Computed values

Formula & Symmetry & Case & Method & Remark & Result & observed \\
\hline
ZnO & - & - & LDA & - & average volume per atom 11.5 Å³/atom & volume = 11.90 Å³/atom (293 K, diffraction) \\
MoCrS6 & Fm-3m & - & RPBE & doubtful: it includes the strain energy of another functional's geometry & E$_{f}$ 0.17 eV/atom & - \\
Bi$_{2}$RuFeO$_{6}$ & No. 12 & P = 3 GPa & r2SCAN & - & electronic DOS in a window of about ±0.2 eV centered on the Fermi energy 0.306 states/eV per atom; spin polarisation of the electronic states near the Fermi level -85.65 %; max. atomic spin moment m$_{s}$ 3.994 μ_B & - \\
ZrO2 & Fm-3m & on the lattice of CeO2 & PBEsol & - & reciprocal of the direction-averaged inverse hole effective mass 0.721 m_0; Hill-averaged shear modulus G$_{H}$ 52.78 GPa; modulus of elasticity (Hill average) 134.8 GPa; elastic stiffness c11 329.1 GPa; elastic stiffness c12 -13.11 GPa & unstrained ZrO2 (cubic, Fm-3m): Young's modulus = 200 GPa (ceramic, 293 K), C11 = 410 GPa (single crystal, Y2O3-stabilised, 4-20 wt% Y2O3), C12 = 110 GPa (single crystal, Y2O3-stabilised, 4-20 wt% Y2O3); unstrained ZrO2 (monoclinic, P21/c): shear modulus = 97 GPa (polycrystal, extrapolated to zero porosity) \\
paraelectric LiTaO$_{3}$ & - & P = 16 GPa & AM05 & - & reciprocal of the direction-averaged inverse hole effective mass 0.690 m_0 & - \\
Ga$_{5}$AlN$_{6}$ & No. 8 & P = 7.5 GPa & PBE & - & average volume per atom 11.1 Å³/atom & - \\
4H-ZnSe & - & (0001) in-plane biaxial strain of +2.4% & PBEsol & without LO-TO splitting & ω$_{max}$(Γ) 230 cm-1 & unstrained ZnSe (zinc blende, F-43m): highest zone-centre phonon = 205 cm⁻¹ (powder, 300 K, Raman scattering) \\
TaVO$_{5}$ & No. 11 & - & PBE+D3(BJ) & doubtful: the cell's symmetry or starting geometry may have kept it from a lower structure & theoretical VBM–CBM gap 1.78 eV & - \\
thortveitite-type Mg$_{2}$As$_{2}$O$_{7}$ & - & (010) in-plane biaxial strain of +1.5% & PBE & - & longest O bond length in the first coordination shell 1.742 Å; lattice strain Δd/d$_{0}$ of the (010) planes -1.404 % & - \\
TiNi$_{4}$Al & No. 216 & (001) in-plane biaxial strain of -2.4% & r2SCAN & - & average volume per atom 11.7 Å³/atom & - \\
ScIr$_{6}$AsP$_{3}$ & No. 174 & - & SCAN & doubtful: it includes the strain energy of another functional's geometry & E$_{f}$ -0.54 eV/atom & - \\
WMoO$_{5}$ & No. 107 & - & r2SCAN & - & electronic DOS in a window of about ±0.2 eV centered on the Fermi energy 0.385 states/eV per atom & - \\
CoF$_{2}$ & No. 136 & (001) in-plane biaxial strain of -0.8% & SevenNet-l3i5 (machine-learned potential) & - & average volume per atom 12.1 Å³/atom & unstrained CoF2 (P42/mnm): volume = 11.68 Å³/atom (293 K, diffraction) \\
rock-salt PbSe & No. 225 & - & r2SCAN & - & unit-cell parameter a 6.179 Å; ρ 8.059 g cm⁻³; mean nearest-neighbor separation 3.089 Å; shortest Pb–neighbor distance in the first coordination shell 3.089 Å; longest Pb bond length in the first coordination shell 3.089 Å & a = 6.147 Å (300 K), density = 8.275 g/cm³ (clausthalite, calculated from X-ray cell) \\
Si$_{4}$GeC$_{3}$ & No. 215 & - & PBE & - & average volume per atom 12.8 Å³/atom & - \\
Pd$_{5}$Pb$_{3}$ & No. 55 & - & PBE & - & theoretical VBM–CBM gap 0.00 eV & - \\